Calculated properties

r²SCAN gives C2CrLa [P4/nmm] a mean atomic volume of 14.6 Å³ per atom. a study of an altermagnet's splitting in HSE06 (with r2SCAN's k-mesh correction) predicts that FeHO4V [Cc] (remark: from a coarse k-mesh) has a mean altermagnetic spin-splitting energy calculated with the HSE06 hybrid functional of 0.073 eV. HSE gives Li3NaO8S2 [P1] a formation energy from the elements of -1.94 eV atom⁻¹. HSE gives BaO6Pt2Sr [P3m1] a computed minimum vertical gap between the valence and conduction bands of 3.78 eV. r²SCAN predicts that Y2CoMnO6 [P21/c] has a formation energy from the elements of -2.85 eV atom⁻¹. r²SCAN predicts that AsLaNi [P-6m2] has a formation energy from the elements of -1.16 eV atom⁻¹. r²SCAN gives Cr3S4-type FeS4Ti2 a net magnetic moment μ of 0.31 μ_B/atom. r²SCAN gives As2NbNi4 [P42/mnm] a mean atomic volume of 12.7 Å³ per atom. GGA-PBE predicts that AsCaY [Pnma] (spin-unpolarized) has a formation energy from the elements of -0.85 eV atom⁻¹. r²SCAN gives CoGa2Mn [P-3m1] a mean atomic volume of 14.1 Å³ per atom. Experiment gives CoGa2Mn (Fm-3m) a volume of 12.47 Å³/atom (diffraction). r2SCAN+U predicts that AgFeF3 [Cmmm] has a mean atomic volume of 13.3 Å³ per atom. r²SCAN gives Ni2P2U [I4/mmm] a maximum on-site magnetic moment of 2.16 Bohr magnetons, a saturation magnetic polarisation Js of 0.00 T, an unsigned degree of spin polarisation at EF of 0.0 % and an energy advantage of parallel spin alignment over the best alternative arrangement of -39 meV per magnetic atom.